formula & space group & system & functional & remark & result & lab value \\
\hline
tetragonal InPS₄ & I4̄, No. 82 & - & HSEsol & - & cell volume per atom 24.0 Å^3/atom & volume = 23.87 Å³/atom (diffraction) \\
CsCl-type AuEr & - & - & revPBE+D3 & - & formation energy per atom -0.85 eV atom⁻¹ & - \\
zinc-blende AlAs & F4̄3m, No. 216 & - & r2SCAN+D4 & - & single-crystal elastic constant C33 118 GPa; single-crystal elastic constant C44 58.8 GPa; single-crystal elastic constant C66 58.8 GPa & C44 = 57.2 GPa (zinc blende, 300 K) \\
Heusler Co₂FeGe & - & - & DFT (r2SCAN) & - & spin moment of cobalt 1.54 Bohr magnetons; spin moment of iron 3.12 Bohr magnetons & ordered moment = 2.56 μB (for Fe, 5 K, powder neutron diffraction) \\
η-AuSn4 & Ccce & - & r2SCANh & - & a-axis length 6.540 Å; unit-cell parameter b 11.885 Å; c lattice constant 6.515 Å & a = 6.547, b = 11.757, c = 6.496 Å (X-ray diffraction, on the paper's own axes) \\
orthorhombic Cl₂Cr & Pnnm, No. 58 & - & r2SCAN+D3 & D3 may have made this false & a-axis length 5.888 Å; unit-cell parameter b 6.557 Å; c lattice constant 3.437 Å & a = 5.957, b = 6.621, c = 3.48 Å (diffraction, on the paper's own axes) \\
beta-Ga₂O₃ & - & - & HSE06+D3 & - & single-crystal elastic constant C33 365 GPa; single-crystal elastic constant C44 58.1 GPa; single-crystal elastic constant C66 100 GPa & - \\
hexagonal LaOs₂ & P6₃/mmc, No. 194 & - & BLYP & - & a-axis length 5.456 Å; c lattice constant 9.513 Å & a = 5.419, c = 9.083 Å (MgZn2 type (C14)) \\
Cu2MnIn & Fm-3m & - & r2SCAN+D3 & - & formation energy per atom -0.05 eV atom⁻¹ & - \\
L12 HfRh₃ & - & - & r2SCAN+D3 & - & formation energy per atom -0.79 eV atom⁻¹ & - \\
orthorhombic O₆RbTe₂Y & Pnma, No. 62 & - & hybrid DFT (HSE06) & - & calculated direct band gap 4.47 eV & - \\
tetragonal F₄LiY & I4₁/a, No. 88 & - & SCAN & - & bulk modulus K 88 GPa & bulk modulus = 81 GPa \\
gamma-AlTi & - & - & r2SCANh & in its own antiferromagnetic order & net magnetic moment μ 0.00 μ_B/atom & - \\
HfAu & P4/nmm & - & SCAN & - & formation energy per atom -0.70 eV atom⁻¹ & - \\
monoclinic MoO₇SeZn₂ & P2₁, No. 4 & based on the r2SCAN crystal structure & G₀W₀@HSE06 & - & calculated bandgap energy 6.62 eV & - \\
tetragonal O₆Sb₂Zn & P4₂/mnm, No. 136 & - & MS2 & - & formation energy per atom -1.46 eV atom⁻¹ & - \\
FeCr2O4 & Fd-3m & - & RPBE & - & calculated bandgap energy 0.00 eV & FeCr2O4 (Fddd): band gap = 2.5 eV (single crystal, 10 K, optical conductivity onset from reflectivity) \\
rock-salt CrN & - & - & OFR2 & without LO-TO splitting & highest Γ-point phonon frequency 551 cm^-1 & CrN (Fm-3m): highest zone-centre phonon = 403 cm⁻¹ (film, 300 K, far-infrared ellipsometry) \\
monoclinic In₂Li₂Se₆Si & Cc, No. 9 & - & hybrid DFT (HSE06) & - & cell volume per atom 26.0 Å^3/atom & volume = 25.07 Å³/atom (296 K, diffraction) \\
orthorhombic Na₂S₆Sn₂Zn & Fdd2, No. 43 & - & DFT (PBE) & - & formation energy per atom -0.71 eV atom⁻¹ & - \\
tetragonal LaNiO₂ & P4/mmm, No. 123 & - & DFT (PBE) & - & cell volume per atom 13.3 Å^3/atom & - \\
FeSiO3 & Pbca & - & r2SCAN+U & - & formation energy per atom -2.48 eV atom⁻¹ & formation enthalpy = -1194.4 kJ/mol (ferrosilite, 298.15 K) \\
cubic spinel CdCr₂O₄ & - & - & HSE06+D3 & - & ω_max(Γ) with LO-TO splitting 720 cm^-1 & - \\
orthorhombic Au₃Ho & Pmmn, No. 59 & - & MS2 & - & cell volume per atom 18.8 Å^3/atom & volume = 19.13 Å³/atom (diffraction) \\